We ran RPA@r2SCAN on Sr2TcO4 [I4/mmm] and found that its enthalpy of formation is -2.50 eV atom⁻¹.
We ran rVV10 on C4H12F4O2S2Sn2 [P-1] and found that its volume per atom is 11.7 Å³ per atom. When C4H12F4O2S2Sn2 (P-1) is measured, the volume is 11.90 Å³/atom (100 K, diffraction).
When L12-ordered AgCu3 is calculated with GGA-PBEsol, the enthalpy of formation is 0.08 eV atom⁻¹.
When alpha-lead(II) oxide [#129] is calculated with MN15, the calculated electronic band gap is 3.40 eV. Experimentally, PbO (P4/nmm) has a band gap of 1.9 eV (tetragonal alpha-PbO, optical measurement).
We ran GGA-PBEsol on Ag3AuIn8 [#72] and found that its volume per atom is 21.8 Å³ per atom.
We ran DFT-LDA on ZrRhAl5 [P4/mmm] and found that its enthalpy of formation is -0.65 eV atom⁻¹.
When Ti7Mo6 [#166] is calculated with GGA-PBEsol, the enthalpy of formation is -0.01 eV atom⁻¹.
When VMo3S7Se [#156] is calculated with r²SCAN, the average DOS within approximately ±0.4 eV of the Fermi level is 0.104 states/eV per atom, the electron spin polarization in an energy window around E_F is -45.62 % and the maximum atom-resolved spin moment is 0.955 μ_B.
We ran GLLB-SC on orthorhombic tridymite (SiO2) [C2221] (+3.6% shear strain between [001] and [100]) and found that its calculated E_g^dir is 10.10 eV. In the lab, unstrained SiO2 (P42/mnm) shows an optical gap of 8.75 eV (single crystal, 290 K, optical absorption threshold).
We ran MACE-MPA-0+D3(BJ) (machine-learned potential) on Li2Sc2SiS6 [#9] (remark: doubtful: it relaxed to a cell whose proportions differ from the given one's by over 8%; without LO-TO splitting) and found that its highest-frequency Γ mode without LO–TO splitting is 545 cm-1.
When PtNi6AgAl8 [#65] is calculated with optB88-vdW (remark: doubtful: it includes the strain energy of another functional's geometry), the enthalpy of formation is -0.61 eV atom⁻¹.
We ran rev-vdW-DF2 on Zn2In2S2Se3 [P-3m1] and found that its G_VRH is 16.92 GPa, its polycrystalline Young's modulus (Hill) is 44.18 GPa, its elastic stiffness constant C11 is 80.58 GPa, its elastic stiffness constant C12 is 34.16 GPa and its elastic stiffness constant C13 is 15.86 GPa.
We ran r2SCAN+D3(BJ) on CS2 [P42/mnm] (at 4.5 GPa) and found that its volume per atom is 19.9 Å³ per atom.
When Mg2Al2FeS6 [#12] is calculated with HSE (remark: doubtful), the calculated electronic band gap is 2.46 eV.
When La3Au3AsP2H3 [#146] is calculated with PET-MAD-S 1.6 (machine-learned potential), the G_VRH is 34.70 GPa, the polycrystalline Young's modulus (Hill) is 91.21 GPa, the elastic stiffness constant C11 is 152.2 GPa, the elastic stiffness constant C12 is 70.22 GPa, the elastic stiffness constant C13 is 52.95 GPa and the elastic stiffness constant C33 is 101.4 GPa.
We ran r2SCAN+rVV10 on B2 CoGa (+0.75% biaxial strain in the (111) plane) and found that its calculated electronic band gap is 0.00 eV.
When BaRh2Sn [#194] is calculated with r²SCAN, the volume per atom is 25.3 Å³ per atom.
When 15R-zinc sulfide (+1.5% shear strain between [1-100] and [11-20]) is calculated with HSE, the calculated electronic band gap is 3.41 eV. In the lab, unstrained ZnS (β, F-43m) shows a band gap of 3.54 eV (300 K).
When ordered Hf0.75Zr0.25O2 [#115] (-1% biaxial strain in the (001) plane) is calculated with GGA-PBEsol, the strain-induced change in total energy is 4.478 meV atom⁻¹ and the mean in-plane stress (negative in compression) is -6.267 GPa.
When LaInHgS3 [#63] is calculated with PET-OMat-S (machine-learned potential) (remark: without LO-TO splitting), the highest-frequency Γ mode without LO–TO splitting is 336 cm-1.
When Ba3SrCu4O8 [#8] (+2% biaxial strain in the (010) plane) is calculated with optPBE-vdW, the volume per atom is 16.9 Å³ per atom.
We ran r2SCAN+SOC on CoS [I4/m] and found that its average DOS within approximately ±0.2 eV of the Fermi level is 0.686 states/eV per atom.
We ran r²SCAN on Cs2PF6 [#225] and found that its G_VRH is 6.53 GPa, its polycrystalline Young's modulus (Hill) is 17.52 GPa, its elastic stiffness constant C11 is 26.32 GPa, its elastic stiffness constant C12 is 14.30 GPa, its elastic stiffness constant C44 is 6.91 GPa and its ν_VRH is 0.341.
When Ti3Mg5 [#47] is calculated with GGA-PBEsol, the magnetic moment is 0.25 μ_B/atom.
We ran optB88-vdW on Zr3Co2Cu [#65] and found that its average DOS within approximately ±0.2 eV of the Fermi level is 0.986 states/eV per atom.
We ran HISS on Zn2SeO [#115] and found that its calculated E_g^dir is 2.082 eV, its G_VRH is 37.69 GPa, its polycrystalline Young's modulus (Hill) is 100.5 GPa, its elastic stiffness constant C11 is 172.4 GPa, its elastic stiffness constant C12 is 70.45 GPa and its elastic stiffness constant C13 is 82.72 GPa.
When HfZrTi6Ge4 [#38] is calculated with r²SCAN, the lattice parameter a is 5.294 Å, the unit-cell parameter b is 5.292 Å, the length of lattice vector c is 14.63 Å, the ρ is 6.865 g/cc and the mean nearest-neighbour (NN) spacing is 2.690 Å.
We ran mBJ on MgZnNa4Si2Se8 [#38] (at 3 GPa) (remark: doubtful) and found that its directionally averaged hole effective mass (harmonic mean) is 1.165 m0.
When Cd5OTe4 [I-4m2] is calculated with HSE, the calculated electronic band gap is 1.19 eV.
We ran optB88-vdW on Ag4Ge [P4/nbm] (remark: doubtful) and found that its average DOS within approximately ±0.2 eV of the Fermi level is 0.340 states/eV per atom.
When Mn2Ag2AsS6 [#12] (spins ferromagnetic) is calculated with r²SCAN, the average DOS within approximately ±0.4 eV of the Fermi level is 0.372 states/eV per atom, the electron spin polarization in an energy window around E_F is 45.11 % and the maximum atom-resolved spin moment is 3.323 μ_B.
When C5H5BO4 [#14] (+2.4% biaxial strain in the (001) plane) is calculated with r2SCAN+D3(BJ)-ATM, the calculated E_g^dir is 2.806 eV.